First-principles data

Formula  Symmetry  Case  observed  Functional  Remark  Result
Ag2ZnSiO4  Pc  -0.8% biaxial strain in the (001) plane  -  HSE06 hybrid DFT  -  calculated energy gap 2.2 eV
W₂IrRh₃Al₂  #63  -  -  r2SCAN meta-GGA  -  DOS near EF (about ±0.4 eV) 0.319 states/eV per atom; energy relative to the I4mm ordering -0.888 meV atom⁻¹
CoTi₂S₄  #12  -  -  r2SCAN meta-GGA  -  cell volume per atom 16 Å³ per atom
SrAg₆Sn₂  #123  -  -  r2SCAN meta-GGA  -  DOS near EF (about ±0.2 eV) 0.277 states/eV per atom
KNi₂S₂  #139  -  -  vdW-DF-cx  -  E_form -0.7 eV/atom
SiO₂ (silicon dioxide)  #1  +1% [100] uniaxial strain  -  HSE06 hybrid DFT  -  longest Si–neighbour distance in the first coordination sphere 1.635 Å; strain averaged over the two transverse directions -0.206 %
BaAg₂  #65  -  BaAg2 (Imma): volume 27.99 Å³/atom (293 K, diffraction)  BEEF-vdW  -  cell volume per atom 31 Å³ per atom
Cr₂Ti₃O₈  #12  -  -  r2SCAN meta-GGA  doubtful: the cells may be in different spin or electronic states, so their differences needn't come from the stated change  net magnetization 0.5 μB per atom